PET-OMat-S (machine-learned potential) run on tetragonal Ta5Cr3 in P4/mmm finished: C44 = 42.22 GPa, Poisson's ratio νH in the Hill approximation = 0.372, longitudinal wave velocity of the polycrystalline aggregate = 4.498 km/s, speed of sound (shear waves, polycrystal) = 2.029 km/s, elastic-constant Debye temperature TD = 271.9 K
DFT-r2SCAN run on rhombohedral MnBiO in R-3m finished: volume per atom = 19.0 Å³/atom
DFT-r2SCAN run on monoclinic MgCu7O8 in Cm finished: average distance from the Cu site to its 4 nearest neighbors = 1.941 Å
WC run on trigonal NaLi2AcP2 in P-3m1 finished: median photon energy of the optical transitions = 3.497 eV
vdW-DF3-opt2 run on cubic CdO in Fm-3m, -1.5% uniaxial strain along [001] finished: volume per atom = 13.2 Å³/atom [lab value: unstrained CdO (Fm-3m): volume 12.95 Å³/atom (diffraction)]
HSE12s run on rhombohedral CaCu2Al in R-3m finished: frequency of the lowest Γ-point optical mode (negative values denote imaginary frequencies) = 113.2 cm^-1
AM05 run on MgSc2N in P63/mmc finished: mean density of states in a window of roughly ±0.2 eV centred on EF = 0.991 states/eV per atom
r2SCAN+D3(BJ) run on trigonal NbMo2Se4Te2 in P3m1 finished: mean density of states in a window of roughly ±0.2 eV centred on EF = 0.237 states/eV per atom, spin polarisation near the Fermi level = 2.75 %, maximum spin magnetic moment on a single atom = 0.363 μ_B
PET-MAD-S 1.6 (machine-learned potential) run on cubic ordered Zr0.5Ti0.5Ir3 in Fm-3m, +0.8% uniaxial strain along [001] finished: volume per atom = 14.9 Å³/atom
r2SCAN+D3(BJ) run on monoclinic TiMoSn2S8 in P2/m finished: mean density of states in a window of roughly ±0.4 eV centred on EF = 0.367 states/eV per atom
DFT-HSE06 run on tetragonal BaLaMn2S5 in P4/mmm finished: calculated energy gap = 0.00 eV
DFT (LDA) run on trigonal Mn2FeCoNi2 in P3m1, +4.5% shear strain between [11-20] and [1-100] finished: net magnetization = 1.91 μB per atom
DFT-r2SCAN run on FeCo5Au2N2 in I4/mmm finished: net magnetization = 1.09 μB per atom
r2SCAN+rVV10 run on trigonal MnP2Se2 in P-3m1 (remark: doubtful: it relaxed to a cell whose proportions differ from the given one's by over 8%) finished: E_f = 0.08 eV atom⁻¹
GAM run on monoclinic Ag2ZnSiSSe3 in Cm finished: electron band mass = 0.13 m_0
DFT-PBEsol run on tetragonal Au2Ag2Ga in P4/mbm (remark: doubtful: two programs disagree under PBEsol) finished: index of refraction at 193 nm = 1.226
DFT-r2SCAN run on monoclinic Ni4Sn3Sb in C2/c finished: mean density of states in a window of roughly ±0.4 eV centred on EF = 0.451 states/eV per atom, configurational energy (Pmm2 ordering taken as zero) = -1.327 meV per atom
HSE06+D3(BJ) run on HfTi2Te6 in P-31m, P-31m order with 33% unlike pairs finished: calculated energy gap = 0.00 eV
HSE06+D3(BJ) run on trigonal HgTe in P-3m1 finished: volume per atom = 31.8 Å³/atom [lab value: HgTe (F-43m): volume 33.70 Å³/atom (diffraction)]
PBEsol+DMFT run on Mg2VO3 in C2/m finished: largest long-lived d-shell local moment in the paramagnetic state = 2.871 μ_B, maximum short-time (τ = 0) d-shell moment = 2.955 μ_B
DFT-r2SCAN run on Ta2Nb2VC5 in R3m, -0.75% biaxial strain in the (0001) plane finished: volume per atom = 10.7 Å³/atom
OFR2 run on MoPd in Pmma finished: mean density of states in a window of roughly ±0.2 eV centred on EF = 0.794 states/eV per atom, average Fermi velocity = 3.701 10⁵ m/s
DFT-HSE06 run on AuCuBr6 in R-3 (remark: doubtful) finished: calculated Eg (direct) = 0.472 eV
DFT-r2SCAN run on cubic CrAlF6 in Fm-3m (remark: doubtful) finished: hole effective mass mh* harmonically averaged over directions = 4.205 m_0